DFT results

When LaSn2 in #65 is calculated with MACE-MPA-0 (machine-learned potential), the atomic volume is 29.0 Å³ per atom.

When Ba2SrTi3O9 in #38 (-1.6% biaxial strain in the (001) plane) is calculated with PBEsol (remark: doubtful), the hole effective mass mh* harmonically averaged over directions is 1.216 m0.

We ran PBEsol on LaInSc2O6 in R3 and found that its atomic volume is 14.1 Å³ per atom.

We ran PBEsol on wurtzite SiC (+2.4% uniaxial strain along [1-100]) and found that its E_strained − E_unstrained is 8.600 meV per atom and its uniaxial stress σ (positive in tension) is 11.09 GPa.

We ran LDA on VTaSi2 in #47 and found that its density of states within about 0.2 eV of the Fermi energy is 0.582 states/eV per atom and its average Fermi velocity is 5.225 10⁵ m/s.

When ordered CdSe0.5Te0.5 in #115 is calculated with SCAN, the theoretical electronic band gap is 0.75 eV.

When Pb3S2Se in #164 (-1.6% biaxial strain in the (0001) plane) is calculated with PET-MAD-S 1.6 (machine-learned potential), the atomic volume is 27.3 Å³ per atom.

When CdSnS2 in #25 (on the lattice of PbSnS2) is calculated with MACE-MPA-0 (machine-learned potential), the lowest optical phonon frequency at Γ (imaginary shown as negative) is -100.3 1/cm.

When Co2Pt3Ni3 in #47 is calculated with PBE (remark: doubtful: it includes the strain energy of another functional's geometry), the formation enthalpy is -0.05 eV atom⁻¹.

We ran PBE on ordered Ni3Ge0.5Si0.5 in #123 (+2% biaxial strain in the (001) plane, other dimensions held) (remark: doubtful: the average over energy may be far from the value at the Fermi level itself, and can even change the other way) and found that its density of states within about 0.2 eV of the Fermi energy is 0.490 states/eV per atom.

When Rb2MnFe3F10 in #2 is calculated with PBE+U, the lattice parameter a is 6.578 Å, the b-axis length is 7.276 Å and the lattice parameter c is 7.480 Å.

We ran PBE+D3(BJ) on SnPtS4 in P-3m1 and found that its bulk modulus K is 45 GPa.

We ran PBE on HfZrO4 in I-4m2 (remark: doubtful: it includes the strain energy of another functional's geometry) and found that its formation enthalpy is -3.51 eV atom⁻¹.

When CsKHfF6 in #156 is calculated with PBEsol (remark: without LO-TO splitting), the top zone-centre optical mode is 578 1/cm.

We ran rev-vdW-DF2 on Ga3AlB2N6 in #8 (remark: doubtful) and found that its hole effective mass mh* harmonically averaged over directions is 0.870 m0.

We ran PBEsol on Zn2PI in P-6m2 and found that its formation enthalpy is -0.14 eV atom⁻¹.

We ran EAM (force field) on Co2PtPd in #65 (-2% uniaxial strain along [001]) and found that its atomic volume is 12.9 Å³ per atom.

We ran PBE+D3 on ordered In0.5Ga0.5S in #187 (-2.25% uniaxial strain along [1-100]) and found that its average electron effective mass is 0.17 m0.

We ran PBEsol on Mn2NiCuSb2 in #160 (+1.6% uniaxial strain along [0001]) and found that its ⟨ε⊥⟩ is -0.445 %.

We ran PET-OMAD-S (machine-learned potential) on α-quartz SiO2 in P3221 (+2% biaxial strain in the (0001) plane) and found that its atomic volume is 13.3 Å³ per atom. Experimentally, unstrained SiO2 (P3221) has a volume of 12.58 Å³/atom (298 K, diffraction).

We ran PBE on Li2NbBiO6 in #148 (remark: without LO-TO splitting) and found that its top zone-centre optical mode is 721 1/cm.

When Pb2Hg2SeTe3 in #8 is calculated with PBE, the atomic volume is 36.1 Å³ per atom.

When ordered Hf0.5Ti0.5O2 in #11 is calculated with PBE, the theoretical Eg^dir is 3.401 eV.

When a nanosheet of C (-2% uniaxial strain in its plane, at right angles to a shortest lattice vector) is calculated with PET-MAD-S 1.6 (machine-learned potential), the E_strained − E_unstrained is 9.955 meV per atom and the uniaxial membrane stress (negative in compression) is -6.202 N/m.

We ran GFN1-xTB (tight binding) on GaB5N4P2 in #38 (at 1 GPa) and found that its atomic volume is 12.1 Å³ per atom.

We ran PBEsol on a nanosheet of TiSeTe and found that its in-plane ⟨Y2D⟩ is 20.37 N/m.

When B2 LaMg is calculated with r2SCAN, the density of states within about 0.2 eV of the Fermi energy is 1.035 states/eV per atom and the average Fermi velocity is 3.513 10⁵ m/s.

When Fe8Co7Pt in #123 is calculated with EAM (force field), the lowest optical phonon frequency at Γ (imaginary shown as negative) is 50.45 1/cm.

We ran PBE on Pb2SnHfO6 in #123 (on the lattice of Pb2SnTiO6) and found that its theoretical electronic band gap is 2.61 eV.

We ran LDA on B2NP in P-3m1 and found that its formation enthalpy is 0.94 eV atom⁻¹.

When a sheet of TlGaSSe is calculated with revPBE (remark: doubtful), the electron affinity χ is 4.32 eV.

When ordered Cs0.5K0.5 in #221 (-1% biaxial strain in the (001) plane) is calculated with PBEsol, the atomic volume is 88.7 Å³ per atom.